First-principles data

Compound  Space group  Case  Method  Remark  Result  measured
monoclinic WP2  -  -1.5% axial strain in the [100] direction  DFT-PBEsol  -  cell volume per atom 14 Å³ per atom  unstrained WP2 (C2/m): volume = 14.60 Å³/atom (diffraction)
La3Re2O10 (lanthanum rhenium oxide)  C2/m, no. 12  -  DFT-PBE  -  unit cell dimension a 7.943 angstrom; b 7.869 angstrom; lattice constant c 7.224 angstrom; ρ 7.692 g/cc; mean nearest-neighbour (NN) spacing 2.037 angstrom; lattice parameter β (conventional cell) 114.8 °  a = 7.901, b = 7.866, c = 7.115 Å (structure determination, on the paper's own axes)
KLaHfFeO6  F-43m  -  vdW-DF-C09  -  N(E) within ~0.2 eV of EF 0.333 states/eV per atom; spin polarization P close to the Fermi level -100 %; largest local magnetic moment (spin contribution) 1.608 μ_B  -
TaS2 (tantalum sulfide)  Pa-3, no. 205  -  PBE+D3(BJ)  -  formation enthalpy -0.7 eV atom⁻¹  TaS2 (P63/mmc): formation enthalpy = -354 kJ/mol (powder, Kubaschewski's thermochemical tables)
MgAl2O4 (magnesium aluminum oxide)  R3m, no. 160  -  LAK  -  cell volume per atom 9 Å³ per atom  MgAl2O4 (Fd-3m): volume = 9.42 Å³/atom (diffraction)
rock-salt ZrN  Fm-3m  -1.5% biaxial strain in the (001) plane  MACE-MPA-0 (machine-learned potential)  -  lowest q = 0 optical phonon frequency ν_opt (minus sign if imaginary) 407.6 cm^-1  -
SiO2  Ima2, no. 46  ε_biax = +0.8% in the (001) plane  WC  doubtful  hole effective mass (harmonic mean over directions) 4.293 m₀  -
AgBiS2 (silver bismuth sulfide)  R-3m, no. 166  starting from the P-3m1 structure  DFT-PBEsol  -  calculated band gap Eg 0.3 eV  AgBiS2 (phase not stated): optical gap = 0.9 eV (reflectivity)
Au2ZnSnSe4 (gold zinc tin selenide)  Aem2, no. 39  -  PET-OMAD-S (machine-learned potential)  -  formation enthalpy -0.2 eV atom⁻¹  -
zincblende AlAs  -  -  DFT-PBEsol  -  cell volume per atom 23 Å³ per atom  volume = 22.67 Å³/atom (diffraction)
Ba2ZrSnO6 (barium zirconium tin oxide)  Fm-3m, no. 225  -  WC  -  hole effective mass (harmonic mean over directions) 1.186 m₀  -
fluorite CaF2  -  -  PET-MAD-S 1.6 (machine-learned potential)  without LO-TO splitting  highest phonon wavenumber at q = 0 (without LO–TO splitting) 316 cm^-1  highest zone-centre phonon = 323 cm⁻¹ (fluorite, single crystal, 300 K, Raman spectroscopy)